Task: estimate the HSE06 hybrid DFT result for hexagonal SnBaO₃ in P6₃/mmc.
Answer: calculated bandgap energy 3.61 eV
Experimentally, SnBaO3 (cubic perovskite, Pm-3m) has a band gap of 3.17 eV (single crystal, 5 K, optical absorption).

Task: estimate the r2SCANh result for monoclinic V₂CuK₂O₈ in P2₁.
Answer: calculated bandgap energy 2.44 eV

Q: What does DD-RSH-CAM give for PKU-5 (Al4B6O15)?
A: The calculated bandgap energy is 10.43 eV.

Task: estimate the HSE06 hybrid DFT result for trigonal GaInSeS₂ in P-3m1.
Answer: calculated bandgap energy 1.96 eV

Q: What does r2SCAN meta-GGA give for cubic Zn₄B₆O₁₃ in I-43m?
A: The calculated bandgap energy is 4.10 eV.
As measured, it has a band gap of 5.71 eV (UV cutoff edge in transmission).

Q: What does HSE06 hybrid DFT give for monoclinic V₂Bi₂₄O₄₁ in C2?
A: The calculated bandgap energy is 2.89 eV.

Q: What does HSE06 hybrid DFT give for triclinic Ta₃AuBi₁₂O₂₈ in P1?
A: The calculated bandgap energy is 2.27 eV.

Q: What does HSE06 hybrid DFT give for MgTa2O6 in P312?
A: The calculated bandgap energy is 4.97 eV.
In experiments on MgTa2O6 (P42/mnm), the optical gap is 4.28 eV (at an unstated temperature, from the absorption edge in transmission, on a single crystal).

Task: estimate the r2SCAN meta-GGA result for cubic Sn₃CaTe₄ in I-43m.
Answer: calculated bandgap energy 0.97 eV

Q: What does r2SCAN+rVV10 give for Mg5Cd3Hf4O16 in Pm?
A: The calculated bandgap energy is 3.06 eV.

Q: What does HSE06 hybrid DFT give for monoclinic ZrCuKS₃ in P2₁/m?
A: The calculated bandgap energy is 1.39 eV.
In the lab, ZrCuKS3 (Cmcm) shows an optical gap of 1.4 eV (at an unstated temperature, by diffuse reflectance, on a powder).

Q: What does HSE06 hybrid DFT give for KGeNbO5 in P-1?
A: The calculated bandgap energy is 4.73 eV.

Task: estimate the HSEsol result for Pb31TeSe32 in C2/m.
Answer: calculated bandgap energy 0.28 eV

Q: What does r2SCAN+rVV10 give for hexagonal Hf₂CsGeTe₂ in P6₃/mmc?
A: The calculated bandgap energy is 0.00 eV.

Task: estimate the G0W0 with spin-orbit coupling result for rhombohedral SnMgCa₃Te₅ in R3m.
Answer: calculated bandgap energy 1.18 eV

Q: What does HSE06 hybrid DFT give for rhombohedral Lu₅Na₃Rb₂O₁₀ in R-3m?
A: The calculated bandgap energy is 5.25 eV.